{"formula": "Li2CuGaAs2", "sg": "R3m", "case": "at 10 GPa", "xc": "PBEsol", "remark": "doubtful", "unit-cell edge length c [Å]": 19.43}
{"formula": "4H-SiC", "sg": "P63mc", "case": "+1% biaxial strain in the (10-10) plane", "xc": "PBEsol", "unit-cell edge length c [Å]": 10.18, "theoretical density [g/cc]": 3.163, "⟨dNN⟩ [Å]": 1.889, "min. Si–1NN distance [Å]": 1.888, "longest Si bond length in the first coordination shell [Å]": 1.912, "strain perpendicular to the (10-10) plane [%]": -0.332, "lab value": "unstrained SiC (4-layer polytype, P63mc): density 3.21 g/cm³ (ceramic, sintered, mixed 4H/6H, powder with 0.6 wt% O); unstrained SiC (4H, P63mc): a = 3.073, c = 10.115 Å"}
{"formula": "Sb2Te3 (antimony(III) telluride)", "sg": "R-3m", "case": "-1.5% uniaxial strain along [11-20]", "xc": "PBE+D3(BJ)", "unit-cell edge length c [Å]": 29.99, "theoretical density [g/cc]": 6.648, "⟨dNN⟩ [Å]": 3.027, "min. Sb–1NN distance [Å]": 2.997, "longest Sb bond length in the first coordination shell [Å]": 3.149, "mean strain normal to the load axis [%]": 0.498, "lab value": "unstrained Sb2Te3 (rhombohedral, R-3m): density 6.5 g/cm³; unstrained Sb2Te3 (tellurantimony, tellurobismuthite type, R-3m): a = 4.25, c = 30.4 Å"}
{"formula": "Zn4GeSiO8", "sg": "I-4", "case": "+1.5% uniaxial strain along [100]", "xc": "PBEsol", "unit-cell edge length c [Å]": 6.505, "theoretical density [g/cc]": 4.947, "⟨dNN⟩ [Å]": 1.779, "min. Ge–1NN distance [Å]": 1.763, "longest Ge bond length in the first coordination shell [Å]": 1.763, "mean strain normal to the load axis [%]": -0.622}
{"formula": "GeSi4", "sg": "R-3m", "case": "-0.5% biaxial strain in the (0001) plane", "xc": "PBE", "unit-cell edge length c [Å]": 47.85, "theoretical density [g/cc]": 2.947, "⟨dNN⟩ [Å]": 2.371, "min. Ge–1NN distance [Å]": 2.393, "longest Ge bond length in the first coordination shell [Å]": 2.425}
{"formula": "ScNi5", "sg": "P6/mmm", "case": "+1.2% biaxial strain in the (10-10) plane", "xc": "PBE", "unit-cell edge length c [Å]": 4.011, "theoretical density [g/cc]": 7.157, "⟨dNN⟩ [Å]": 2.442, "min. Ni–1NN distance [Å]": 2.365, "longest Ni bond length in the first coordination shell [Å]": 2.434, "strain perpendicular to the (10-10) plane [%]": -0.924, "lab value": "unstrained ScNi5 (P6/mmm): a = 4.69, c = 3.887 Å (diffraction)"}
{"formula": "Ba2PCl", "sg": "R-3m", "case": "-0.8% uniaxial strain along [11-20]", "xc": "PBEsol", "unit-cell edge length c [Å]": 22.41, "theoretical density [g/cc]": 4.186, "⟨dNN⟩ [Å]": 3.182, "min. Ba–1NN distance [Å]": 3.130, "longest Ba bond length in the first coordination shell [Å]": 3.349, "mean strain normal to the load axis [%]": 0.260, "lab value": "unstrained Ba2PCl (anti-α-NaFeO2 type, R-3m): a = 4.63, c = 22.71 Å, density 4.01 g/cm³"}
{"formula": "wurtzite AlAs", "sg": "P63mc", "case": "+3.6% biaxial strain in the (10-10) plane", "xc": "PBEsol", "unit-cell edge length c [Å]": 6.826, "theoretical density [g/cc]": 3.519, "⟨dNN⟩ [Å]": 2.469, "min. Al–1NN distance [Å]": 2.469, "longest Al bond length in the first coordination shell [Å]": 2.534, "strain perpendicular to the (10-10) plane [%]": -2.236, "lab value": "unstrained AlAs (F-43m): density 3.729 g/cm³ (300 K)"}
{"formula": "La2FeCoSi2", "sg": "P-4m2", "case": "-1.5% biaxial strain in the (100) plane", "xc": "PBE", "unit-cell edge length c [Å]": 7.287, "theoretical density [g/cc]": 6.338, "⟨dNN⟩ [Å]": 2.543, "min. La–1NN distance [Å]": 3.012, "longest La bond length in the first coordination shell [Å]": 3.445}
{"formula": "Ag5SnPbO6", "sg": "P312", "case": "-1.5% uniaxial strain along [11-20]", "xc": "r2SCAN", "unit-cell edge length c [Å]": 6.462, "theoretical density [g/cc]": 8.398, "⟨dNN⟩ [Å]": 2.154, "min. Sn–1NN distance [Å]": 2.095, "longest Sn bond length in the first coordination shell [Å]": 2.101}
{"formula": "Au2ZnGeS4", "sg": "I-42m", "case": "at 4.5 GPa", "xc": "PBEsol", "remark": "doubtful", "unit-cell edge length c [Å]": 11.54}
{"formula": "LiSi2", "sg": "P-3m1", "xc": "PBEsol", "remark": "doubtful", "unit-cell edge length c [Å]": 4.326}
{"formula": "CuTlAl", "sg": "Fmmm", "xc": "PBEsol", "remark": "doubtful", "unit-cell edge length c [Å]": 10.14}
{"formula": "Hg2TeS", "sg": "R-3m", "xc": "r2SCAN", "remark": "doubtful", "unit-cell edge length c [Å]": 20.47}
{"formula": "LuIn2GaO6", "sg": "R3", "xc": "PBE", "remark": "doubtful", "unit-cell edge length c [Å]": 14.53, "average distance from the Lu site to its 6 nearest neighbors [Å]": 2.252}
{"formula": "CdZnGe2O6", "sg": "R3", "xc": "PBE", "remark": "doubtful", "unit-cell edge length c [Å]": 14.65}